First-principles data

Within B3LYP, TlBiTe2 in R-3m is found to have an energy of formation of -0.3 eV/atom. Mn₂Al₃Si₃O₁₁(OH)₃ in P2₁/m was studied in optB88-vdW, where its isotropic shear modulus equals 77.3 GPa, its isotropic Young's modulus equals 195 GPa, its isotropic Poisson's ratio equals 0.262, its elastic constant C11 equals 219 GPa, its elastic constant C12 equals 89.1 GPa and its elastic constant C13 equals 83.5 GPa. alpha-TeO2 in P41212 was studied in B3LYP, where its lattice constant a equals 5.009 Å and its lattice constant c equals 7.829 Å. In the lab, it shows a = 4.811, c = 7.613 Å (powder X-ray diffraction). Ta in Im-3m was studied in vdW-DF2, where its isotropic shear modulus equals 55.2 GPa, its isotropic Young's modulus equals 150 GPa, its isotropic Poisson's ratio equals 0.362, its elastic constant C11 equals 238 GPa, its elastic constant C12 equals 153 GPa and its elastic constant C13 equals 153 GPa. Measurements on it find a shear modulus of 69 GPa (bcc (A2)), a Young's modulus of 185.7 GPa (bcc, polycrystal, 298 K), a Poisson's ratio of 0.35 (bcc, soft annealed), a C11 of 267 GPa (single crystal, 300 K) and a C12 of 161 GPa (bcc). K3CdB5O10 in P21/c (on the r2SCAN structure) was studied in PBE0 (remark: it relaxed far from the starting structure), where its theoretical least direct gap equals 6.49 eV. Within LAK, B2 ZrRu in Pm-3m is found to have a net moment of 0.0 μB/atom. Nowotny–Juza lithium zinc phosphide was studied in PBEsol, where its theoretical least direct gap equals 1.64 eV. Within HSE06, Pd₂In₃ in P3̄m1 is found to have a volume of 20 Å³/atom. Within B3LYP, trilithium borate (Li₃BO₃) in P2₁/c is found to have a static permittivity of 7. When it is measured, the static permittivity is 5 (ceramic, approximate value, microwave frequency). lacunar spinel AlV₄S₈ in F4̄3m was studied in PBE+D3, where its net moment equals 0.1 μB/atom. Within rVV10, lithium caesium sulphate (CsLiSO₄) in Pnma is found to have a lattice constant a of 8.565 Å, a lattice constant b of 5.456 Å and a lattice constant c of 9.606 Å. When it is measured, a = 8.809, b = 5.449, c = 9.444 Å (diffraction, on the paper's own axes). Within r2SCAN, B1 rubidium fluoride (on the r2SCAN+D4 structure) (remark: of the electrons alone, at long wavelengths) is found to have a refractive index of 1.43 and a birefringence of 0.000. Experiment gives it a refractive index of 1.396 (at 589 nm, 298 K). Within LDA, potassium enneahydridorhenate (K₂ReH₉) in P6̄2m is found to have an energy of formation of -0.4 eV/atom. Within r2SCAN+rVV10 with independent particles and r2SCAN+rVV10's gap, wurtzite cadmium monosulfide in P6₃mc (on the r2SCAN+rVV10 structure) is found to have an electronic permittivity of 5.67. In the lab, it shows an electronic permittivity of 5.4 (wurtzite). Cs₂PdSe₈ in I4₁/acd (on the r2SCAN+rVV10 structure) was studied in PBE0, where its theoretical band gap equals 2.7 eV. Within OFR2, TmAu2 in I4/mmm is found to have a volume of 20 Å³/atom. Experimentally, it has a volume of 19.69 Å³/atom (diffraction). triuranium silicide (U₃Si) in I4/mcm was studied in vdW-DF-cx, where its lattice constant a equals 5.942 Å and its lattice constant c equals 8.474 Å. Measurements on U3Si (I4/mcm) find a = 6.029, c = 8.687 Å (D0c type). Within HSE06+D3, hexagonal lanthanum oxysulphide in P3̄m1 is found to have an energy of formation of -3.4 eV/atom. In the lab, it shows a formation enthalpy of -1724 kJ/mol (powder, average of compiled experimental values). 1T-TiSe2 in P-3m1 was studied in AM05, where its isotropic shear modulus equals 16.4 GPa, its isotropic Young's modulus equals 38.2 GPa, its isotropic Poisson's ratio equals 0.164, its elastic constant C11 equals 102 GPa, its elastic constant C12 equals 20.8 GPa and its elastic constant C13 equals 2.4 GPa. When it is measured, the C11 is 120 GPa (trigonal, single crystal, inelastic neutron scattering) and the C12 is 42 GPa. iron(II) metasilicate orthopyroxene was studied in LDA (remark: it relaxed far from the starting structure), where its spin moment of Fe equals 3.31 μB. Within BLYP, BaTm₂CuO₅ in Pnma is found to have a volume of 14 Å³/atom. Experiment gives it a volume of 13.39 Å³/atom (diffraction). pyrochlore yttrium dititanate was studied in LAK, where its bulk modulus equals 199 GPa. Experiment gives Y2Ti2O7 (Fd-3m) a bulk modulus of 204 GPa (high-pressure X-ray diffraction). Within HSE06, yttrium iron garnet (Y₃Fe₅O₁₂) (on the r2SCAN+D4 structure) (remark: on the structure from r²SCAN+D4, of the electrons alone, at long wavelengths) is found to have a refractive index of 2.15 and a birefringence of 0.000. Experiment gives it a refractive index of 2.22 (single crystal, at 1153 nm). cubic Laves phase TaCo₂ was studied in AM05, where its net moment equals 0.2 μB/atom. Within BEEF-vdW, perovskite YTiO3 in Pnma is found to have an isotropic shear modulus of 75.4 GPa, an isotropic Young's modulus of 198 GPa, an isotropic Poisson's ratio of 0.311, an elastic constant C11 of 293 GPa, an elastic constant C12 of 138 GPa and an elastic constant C13 of 144 GPa. Within r2SCAN+D3, ScOs₂ in P6₃/mmc is found to have a volume of 16 Å³/atom. Magnéli phase V5O9 in P-1 was studied in vdW-DF-cx, where its energy of formation equals -2.5 eV/atom. In the lab, it shows a formation enthalpy of -3380.4 kJ/mol, or -2.5025 eV/atom (298 K). Tl₂Hg₃Se₄ in C2/c was studied in AM05, where its volume equals 29 Å³/atom. Measurements on it find a volume of 27.26 Å³/atom (293 K, diffraction). daubréelite (iron thiochromite) was studied in PBE0, where its spin moment of Fe equals 3.45 μB and its spin moment of Cr equals 2.79 μB. When FeCr2S4 (Fd-3m) is measured, the ordered moment is 4.2 μB (powder, for Fe, neutron diffraction) and the ordered moment is 2.9 μB (for Cr, 4.2 K, neutron powder diffraction). Within B3LYP, silver pyrovanadate (Ag₄V₂O₇) in Pbca (remark: it relaxed far from the starting structure) is found to have a volume of 17 Å³/atom. YAB (YAl3(BO3)4) in R32 was studied in RPBE, where its elastic constant C33 equals 238 GPa, its elastic constant C44 equals 62.8 GPa and its elastic constant C66 equals 93.0 GPa. As measured, it has a C33 of 270.9 GPa (295 K, ultrasonic pulse-echo) and a C44 of 74.9 GPa (295 K, ultrasonic pulse-echo). Within revPBE+D3, cubic triiron tetraoxide (remark: D3 may have made this false; without LO-TO splitting) is found to have a top optical phonon of 619 cm-1. Measurements on it find a highest zone-centre phonon of 668 cm⁻¹ (cubic inverse spinel, single crystal, Raman spectroscopy).